{"formula": "cubic PbZrO3", "sg": "Pm-3m", "xc": "HSE06", "volume [Å³/atom]": 14.3, "lab value": "PbZrO3 (Pbam): volume = 14.27 Å³/atom (100 K, diffraction)"}
{"formula": "GeAs4S7", "sg": "P-3m1", "xc": "r2SCAN+rVV10", "calculated smallest direct gap [eV]": 0.733}
{"formula": "RbLiGeF6", "sg": "P312", "case": "+3% biaxial strain in the (11-20) plane, other dimensions held", "xc": "HSE06", "calculated smallest direct gap [eV]": 8.495, "median energy of the optical transitions [eV]": 18.31, "energy relative to the unstrained cell [meV/atom]": 3.831, "mean in-plane stress, positive in tension [GPa]": 1.645}
{"formula": "BiFeTi3Sc3Sb", "sg": "P-6, hexagonal", "xc": "MVS", "density of states within about 0.4 eV of the Fermi level [states/eV per atom]": 0.590, "spin polarisation near the Fermi level [%]": 43.76, "largest spin moment on one atom [μB]": 2.465}
{"formula": "C4H8Cl2N8Zn", "sg": "P2_1/c, monoclinic", "case": "at 3 GPa", "xc": "rVV10", "mean electron effective mass [m_e]": 2.25}
{"formula": "Zn3SeTe2", "sg": "I-4m2, tetragonal", "xc": "HSE06", "calculated band gap [eV]": 2.08}
{"formula": "Ga5PdRu4", "sg": "P4/mmm, tetragonal", "xc": "PBEsol", "lowest optical phonon at the zone centre (negative if imaginary) [cm⁻¹]": 59.73}
{"formula": "BiPb3O6", "sg": "R-3, rhombohedral", "xc": "HSE06", "density of states within about 0.2 eV of the Fermi level [states/eV per atom]": 0.091}
{"formula": "Ir3MoSi5", "sg": "P3m1, trigonal", "xc": "r2SCAN", "elastic constant C33 [GPa]": 346.4, "elastic constant C44 [GPa]": 53.30, "Poisson's ratio (Hill average)": 0.370, "longitudinal speed of sound in a polycrystal [km/s]": 5.532, "transverse speed of sound in a polycrystal [km/s]": 2.512, "elastic Debye temperature [K]": 336.6}
{"formula": "H2CdF4", "sg": "C2/m, monoclinic", "case": "at 7.5 GPa", "xc": "LDA", "volume [Å³/atom]": 8.6}
{"formula": "tetragonal yttrium fluorosulfide", "xc": "AM05", "elastic constant C33 [GPa]": 188.2, "elastic constant C44 [GPa]": 60.34, "Poisson's ratio (Hill average)": 0.269, "longitudinal speed of sound in a polycrystal [km/s]": 6.365, "transverse speed of sound in a polycrystal [km/s]": 3.577, "elastic Debye temperature [K]": 472.0}
{"formula": "rock-salt InN", "sg": "Fm-3m", "xc": "LDA", "formation energy [eV/atom]": -0.03, "lab value": "InN (P63mc): formation enthalpy = -4.2 kcal/mol (298 K)"}
{"formula": "selenium monosulfide", "sg": "C2, monoclinic", "xc": "rev-vdW-DF2", "hole mass (harmonic mean over directions) [m_e]": 1.097}
{"formula": "cesium hexafluoronickelate(IV)", "sg": "Fm-3m, cubic", "xc": "PBEsol", "lattice constant a [Å]": 8.827, "density [g/cm³]": 4.235, "mean distance to the nearest neighbour [Å]": 2.093, "lab value": "a = 8.92 Å (cubic)"}
{"formula": "Al4ZnAs4Te", "sg": "R3m, rhombohedral", "case": "on the lattice of ZnAl4As4Se", "xc": "PBEsol", "elastic constant C33 [GPa]": 143.4, "elastic constant C44 [GPa]": 31.18, "Poisson's ratio (Hill average)": 0.307, "longitudinal speed of sound in a polycrystal [km/s]": 5.415, "transverse speed of sound in a polycrystal [km/s]": 2.856, "elastic Debye temperature [K]": 335.4}
{"formula": "KNaNb2O6", "sg": "Amm2", "xc": "r2SCAN", "volume [Å³/atom]": 12.7}
{"formula": "MoZrN2", "sg": "P-6m2", "xc": "PBEsol", "volume [Å³/atom]": 10.7}
{"formula": "ordered Hf0.5Ti1.5SiC3", "sg": "P3m1, trigonal", "case": "+2.4% uniaxial strain along [11-20]", "xc": "HSE06", "calculated smallest direct gap [eV]": 1.462}
{"formula": "ordered W0.75Mo0.25S2", "sg": "Imm2, orthorhombic", "xc": "rev-vdW-DF2", "calculated band gap [eV]": 0.91, "lab value": "W0.75Mo0.25S2 (alloy, P63/mmc): band gap = 2.27 eV (1 layer, 300 K, scanning tunnelling spectroscopy)"}
{"formula": "Cu2In3Bi", "sg": "Fmm2", "xc": "HSE06", "lowest optical phonon at the zone centre (negative if imaginary) [cm⁻¹]": 62.08}
{"formula": "LuBiSi2O7", "sg": "C2", "xc": "r2SCAN", "remark": "doubtful", "mean electron effective mass [m_e]": 1.94}
{"formula": "silver", "case": "-0.75% biaxial strain in the (110) plane", "xc": "r2SCAN", "calculated band gap [eV]": 0.00, "lab value": "unstrained Ag (Fm-3m): band gap = 0 eV (a metal, no gap)"}
{"formula": "HfPbSiO5", "sg": "C2/c, monoclinic", "xc": "TASK", "remark": "doubtful", "mean electron effective mass [m_e]": 1.49}
{"formula": "Sn3Au3AgIn2", "sg": "P3m1, trigonal", "xc": "PET-OMat-S (machine-learned potential)", "formation energy [eV/atom]": -0.18}
{"formula": "Cd5BeTe6", "sg": "P3m1, trigonal", "xc": "HSE06", "calculated smallest direct gap [eV]": 1.694}
{"formula": "Co4Ir3Ru", "sg": "C2/m, monoclinic", "case": "spins 120° spiral", "xc": "SOGGA", "remark": "doubtful", "energy relative to the parallel start [meV per Co atom]": 68.98}
{"formula": "GaCu2AgS4", "sg": "Pmn2_1, orthorhombic", "xc": "PBEsol+DMFT", "largest lasting moment of a d shell in the paramagnet [μB]": 0.029, "largest instantaneous moment of a d shell [μB]": 0.463, "mass enhancement of the quasiparticles": 1.016}
{"formula": "Ni3Pt3FeMn", "sg": "C2/m, monoclinic", "xc": "SevenNet-0 (machine-learned potential)", "shear modulus (Hill average) [GPa]": 62.43, "Young's modulus (Hill average) [GPa]": 165.8, "Poisson's ratio (Hill average)": 0.328, "longitudinal speed of sound in a polycrystal [km/s]": 4.212, "transverse speed of sound in a polycrystal [km/s]": 2.131, "elastic Debye temperature [K]": 301.2}
{"formula": "ordered Ga1.75Al0.25NP", "sg": "P3m1, trigonal", "case": "+2.25% shear strain between [0001] and [11-20]", "xc": "OFR2", "energy relative to the unstrained cell [meV/atom]": 1.309, "shear stress [GPa]": 1.172}
{"formula": "MnCsC3N3", "sg": "Fm-3m, cubic", "case": "-1.5% uniaxial strain along [111]", "xc": "PBEsol", "volume [Å³/atom]": 15.4}
{"formula": "MnN2Se2", "sg": "C2/m, monoclinic", "case": "spins parallel", "xc": "rMS-RPBEl", "density of states within about 0.4 eV of the Fermi level [states/eV per atom]": 0.218, "spin polarisation near the Fermi level [%]": -10.06, "largest spin moment on one atom [μB]": 2.977}
{"formula": "Hf2FeSi", "sg": "Amm2", "xc": "r2SCAN", "remark": "doubtful: the cells may be in different spin or electronic states, so their differences needn't come from the stated change", "formation energy [eV/atom]": -0.44}